DFT results

1. cubic strontium fluoride (Fm3̄m), on the r2SCAN structure: AFQMC, under hydrostatic pressure (remark: in a supercell of 6 atoms, carried to the infinite crystal by the RPA) bulk modulus B 78 GPa; vs expt.: bulk modulus = 69.87 GPa (fluorite, 300 K, adiabatic, ultrasonic pulse)
2. monoclinic lithium azide (C2/m): HSE06+D3 bulk modulus B 40 GPa; vs expt.: bulk modulus = 19.1 GPa (equation of state)
3. hexagonal cadmium(II) sulfide: B3LYP bulk modulus B 53 GPa; vs expt.: bulk modulus = 62 GPa
4. rhombohedral lanthanum aluminum oxide: r2SCAN+D3 bulk modulus B 205 GPa; vs expt.: bulk modulus = 190 GPa
5. NaCl-type samarium monosulphide, 4f electrons in the valence: r2SCAN+rVV10 bulk modulus B 60 GPa; vs expt.: bulk modulus = 50.3 GPa
6. rock-salt LiBr (Fm-3m): AM05 bulk modulus B 25 GPa; vs expt.: bulk modulus = 24.1 GPa (ultrasonic)
7. B1 rubidium chloride: optB88-vdW bulk modulus B 18 GPa; vs expt.: bulk modulus = 15.6 GPa (rocksalt, 293 K)
8. dolomite calcium magnesium carbonate: rev-vdW-DF2, Reuss's bound, as under hydrostatic pressure bulk modulus B 90 GPa; vs expt.: bulk modulus = 90.7 GPa (dolomite, ordered, powder, 298 K, high-pressure synchrotron X-ray diffraction)
9. otavite (cadmium carbonate) (R3̄c): PET-MAD, Reuss's bound at 300 K, on a structure that the potential relaxed and DFT didn't bulk modulus B 93 GPa; vs expt.: bulk modulus = 97 GPa
10. K2Mg(CO3)2 (R-3m): DFT-PBE bulk modulus B 49 GPa; vs expt.: bulk modulus = 57 GPa (single crystal, synchrotron single-crystal XRD in a diamond-anvil cell)
11. γ-titanium aluminide (P4/mmm): optB86b-vdW bulk modulus B 118 GPa; vs expt.: TiAl (γ, P4/mmm): bulk modulus = 111 GPa
12. tetragonal trimanganese tetroxide (I4₁/amd): BEEF-vdW, Reuss's bound, as under hydrostatic pressure bulk modulus B 105 GPa; vs expt.: bulk modulus = 137 GPa (hausmannite, powder, isothermal, pressure derivative assumed 4, static compression)